First-principles data

1. chalcopyrite CdGeP2 (I-42d, no. 122): DD-RSH-CAM calculated largest spacing between adjacent energy levels near the Fermi level 1.634 eV, calculated E_LUMO − E_HOMO 1.634 eV; vs experiment: band gap = 1.8 eV
2. GeS2 (P4_2/nmc, no. 137), substitutional silicon impurity at the germanium site, 1 in 8: HSE06+D3(BJ) calculated largest spacing between adjacent energy levels near the Fermi level 2.395 eV, calculated E_LUMO − E_HOMO 2.395 eV; vs experiment: undoped GeS2 (amorphous): optical gap = 3.15 eV
3. Na2Mn3Cl8 (R-3m), F substituting for Cl (3-fold site), 1 in 16: DD-r2SCANH calculated largest spacing between adjacent energy levels near the Fermi level 6.648 eV, calculated E_LUMO − E_HOMO 6.648 eV, total magnetic moment per cell 30 Bohr magnetons, maximum local spin moment 4.630 Bohr magnetons
4. RbLaSiC4N8 (I-4), neutral Si-on-C antisite, 30-atom cell: GGA-PBEsol calculated largest spacing between adjacent energy levels near the Fermi level 3.005 eV, calculated E_LUMO − E_HOMO 3.005 eV